DFT results

| Compound | Symmetry | System | measured | Method | Remark | Formation energy from the elements [eV/atom] |
|---|---|---|---|---|---|---|
| corundum-type In2O3 | No. 167 | - | formation enthalpy = -925.92 kJ/mol (α, 298 K) | DFT-PBE | doubtful: it includes the strain energy of another functional's geometry | -1.55 |
| TiPtS4 | P-3m1 | - | - | rev-vdW-DF2 | - | -0.96 |
| GaB2N2P | P3m1 | - | - | DFT-PBEsol | - | -0.37 |
| ruthenium manganese selenide (RuMnSe4) | No. 65 | - | - | DFT (LDA) | doubtful: it includes the strain energy of another functional's geometry | -0.11 |
| tantalum niobium nitride (TaNbN2) | No. 156 | - | - | r2SCAN+rVV10 | doubtful: it includes the strain energy of another functional's geometry | -0.99 |
| La-Sr compound LaSr4 | No. 166 | - | - | DFT-PBEsol | - | 0.09 |
| In4Sb3Bi | No. 115 | - | - | PBE+D4 | - | -0.02 |
| gallium aluminum arsenide (Ga2AlAs3) | No. 115 | P-4m2-type order, 22% pairs of dissimilar atoms | - | DFT-PBE | doubtful: it includes the strain energy of another functional's geometry | -0.39 |
| palladium silicide (Pd2Si) | No. 194 | - | Pd2Si (P-62m): formation enthalpy = -240 kJ/mol (298 K) | DFT (LDA) | - | -0.58 |
| 2H-SiC | No. 186 | from an initial WZ structure | SiC (3C, F-43m): formation enthalpy = -64 kJ/mol, or -0.332 eV/atom | LAK | doubtful: it includes the strain energy of another functional's geometry | -0.30 |
| BaSrTe2O6 | No. 6 | - | - | DFT-PBE | doubtful: it includes the strain energy of another functional's geometry | -1.70 |
| TaNb2CP2 | No. 8 | - | - | DFT-PBE | - | -0.61 |
| Li4SrSe2I2 | No. 123 | - | - | RPBE | - | -1.39 |
| niobium molybdenum selenide (NbMo3Se8) | No. 6 | - | - | PET-OMat-S (machine-learned potential) | doubtful: it includes the strain energy of another functional's geometry | -0.57 |
| iron nickel phosphide (Fe3NiP4) | No. 8 | - | - | MACE-MPA-0 (machine-learned potential) | - | -0.32 |
| cubic perovskite KPbCl3 | - | - | - | DFT (LDA) | - | -1.52 |
| Na-Eu-Cd compound NaEuCd2 | No. 123 | - | - | SevenNet-l3i5 (machine-learned potential) | - | -0.19 |
| NbAg | Pm-3m | - | - | DFT (r2SCAN) | - | 0.57 |
| hafnium niobium vanadium oxide (HfNbV2O8) | No. 10 | - | - | DFT (LDA) | - | -3.06 |
| ZnIn2Se4 | Aem2 | - | - | PET-OMAD-S+D3(BJ) (machine-learned potential) | - | -0.50 |
| C14 YOs2 | - | - | formation enthalpy = -74.4 kJ/mol (powder, direct synthesis calorimetry at 1473 K) | LAK | doubtful: it includes the strain energy of another functional's geometry | -0.40 |
| HfTi3CN3 | No. 38 | - | - | DFT-PBEsol | - | -1.72 |
| La-Sc-Ti compound La2ScTi | No. 25 | - | - | SCAN | doubtful: it includes the strain energy of another functional's geometry | 0.33 |
| scandium indium aluminum oxide (ScInAl2O6) | No. 146 | - | - | DFT (LDA) | doubtful: it includes the strain energy of another functional's geometry | -3.08 |